Simulation summary

When AgNi4Se8 (space group No. 216) (uniaxial [111] strain of +1.6%) is calculated with PBEsol, the density of states within about 0.4 eV of the Fermi energy is 0.588 states/eV per atom, the total energy per atom referenced to zero strain is 0.885 meV atom⁻¹ and the stress along the uniaxial loading direction (positive for tension) is 0.840 GPa.
When bcc Ag (under uniaxial strain of +3.6% in the [001] direction, other dimensions fixed) is calculated with r2SCAN+D3(BJ), the density of states within about 0.2 eV of the Fermi energy is 0.270 states/eV per atom, the average band velocity magnitude at EF is 14.45 10⁵ m/s, the total energy per atom referenced to zero strain is 4.386 meV atom⁻¹ and the stress along the uniaxial loading direction (positive for tension) is 2.880 GPa.
We ran PBEsol on Se2TeZn3 (space group No. 119) and found that its frequency of the lowest Γ-point optical mode (negative values denote imaginary frequencies) is 54.56 cm⁻¹, its energy at which optical absorption first reaches 10 per micrometre is 2.495 eV, its reflectivity at 589 nm is 28.10 %, its index of refraction n for 589 nm light is 3.237, its imaginary part of the refractive index at 589 nm is 0.236 and its index of refraction n for 193 nm light is 1.785.
When Al3Cu5 (space group No. 156) is calculated with PET-OMat-S (machine-learned potential), the average volume per atom is 13 Å^3/atom.
When In6K (space group No. 221) is calculated with N12, the heat of formation is 0.3 eV per atom.
We ran MS-PBEl on Fe5Si7 (space group No. 107) and found that its density of states within about 0.4 eV of the Fermi energy is 0.538 states/eV per atom, its spin polarization around the Fermi energy is -52.05 % and its largest atomic spin magnetic moment is 1.268 Bohr magnetons.
When Ni4Ta3 (space group No. 139) is calculated with r2SCAN, the unit-cell edge length a is 3.145 Å, the c lattice constant is 19.41 Å, the ρ is 13.46 g/cm3 and the ⟨dNN⟩ is 2.577 Å.
We ran HSE06 on NiO3Sc (space group No. 62) (FM spin arrangement) and found that its largest atomic spin magnetic moment is 1.064 Bohr magnetons.
When Cd6S2SnTe8Zn3 (space group No. 1) is calculated with HSE06, the calculated band-gap energy is 1.2 eV.
When chalcopyrite MgSiP2 (space group I-42d) is calculated with LDA, the average volume per atom is 20 Å^3/atom. Experiment gives MgSiP2 (I-42d) a volume of 20.65 Å³/atom (diffraction).
We ran PBEsol on Ti6ZnBi2 (space group P-62m) and found that its density of states within about 0.2 eV of the Fermi energy is 0.707 states/eV per atom.
When Cu6GeNi (space group No. 187) is calculated with MS1, the average volume per atom is 12 Å^3/atom.
We ran PBEsol on Ge2Si (space group No. 139) and found that its density of states within about 0.2 eV of the Fermi energy is 0.440 states/eV per atom, its average band velocity magnitude at EF is 11.92 10⁵ m/s, its C11 is 67.24 GPa, its C12 is 69.55 GPa, its C13 is 63.03 GPa and its C33 is 80.50 GPa.
When Cd6S5Te (space group R3) is calculated with WC, the conduction-band effective mass is 0.11 m_0.
We ran LDA on Ni3Sn2Sb (space group P4/mmm) (remark: doubtful: it includes the strain energy of another functional's geometry) and found that its heat of formation is 0.0 eV per atom.
When TaNb3O8F4 (space group Pmm2) is calculated with PBEsol, the heat of formation is -2.9 eV per atom.
When BaS (space group Pm-3m) (at 1.5 GPa) is calculated with PBEsol+D3(BJ), the average volume per atom is 25 Å^3/atom. Experimentally, BaS (Fm-3m) at ambient pressure has a volume of 32.58 Å³/atom (diffraction).
We ran HSE06+D3(BJ) on Mo4ReS9Te (space group Cm) (-1.6% biaxial strain in the (001) plane) (remark: doubtful: the cells may be in different spin or electronic states, so their differences needn't come from the stated change) and found that its largest atomic spin magnetic moment is 0.585 Bohr magnetons.
We ran MACE-MPA-0 (machine-learned potential) on AgHfPt6 (space group No. 38) and found that its isotropic aggregate VS is 1.980 km/s and its Debye temperature from elastic constants is 261.3 K.
When AgKO2 (space group No. 47) (under biaxial strain of -3% in the (001) plane) is calculated with r2SCAN, the average volume per atom is 15 Å^3/atom.
When PdO2F2 (space group P-1) (at 2 GPa) is calculated with HSE06+D3, the first-shell F bond distance (max.) is 2.103 Å and the volumetric strain is -6.043 %.
When Sn4Se5 (space group I4/m) (+4.5% shear strain between [100] and [001]) is calculated with HSE06, the calculated band-gap energy is 0.0 eV.
When Ag12AuSb3 (space group No. 42) is calculated with AM05 (remark: doubtful: the average over energy may be far from the value at the Fermi level itself, and can even change the other way), the density of states within about 0.4 eV of the Fermi energy is 0.251 states/eV per atom.
We ran r2SCAN on Lu5Ni2Ru4Y (space group No. 139) (at 1.5 gigapascals) and found that its average volume per atom is 18 Å^3/atom.
When Cu6GaSb (space group Pmm2) (at 10 GPa) is calculated with SevenNet-0 (machine-learned potential), the average volume per atom is 13 Å^3/atom.
We ran PBEsol on CaN2O8Zr (space group No. 147) and found that its C33 is 112.2 GPa, its C44 is 36.46 GPa and its polycrystalline P-wave velocity is 5.163 km/s.
We ran PBEsol on As3P2SbSc3Ti3 (space group No. 8) and found that its ⟨d⟩ from the Ti site to its 6 NNs is 2.618 Å.
When ordered Mg0.4Hg0.6Te (space group No. 119) (under biaxial strain of +0.8% in the (001) plane) is calculated with PBEsol (remark: doubtful: the gap is so narrow that the bands may be inverted), the conduction-band effective mass is 0.03 m_0.
When BaFeLaMg2 (space group No. 74) (C2/m ordered phase) is calculated with r2SCAN, the density of states within about 0.4 eV of the Fermi energy is 0.710 states/eV per atom and the energy relative to the P4/mmm ordering is 54.38 meV atom⁻¹.
We ran rVV10 on Nb2SnSe6 (space group C2/m) and found that its average volume per atom is 25 Å^3/atom.
When AuCa4Cu3 (space group No. 25) is calculated with LDA, the calculated band-gap energy is 0.0 eV.
When FeGaO4 (space group No. 109) is calculated with HSE06, the calculated smallest direct gap is 1.216 eV and the largest atomic spin magnetic moment is 2.624 Bohr magnetons.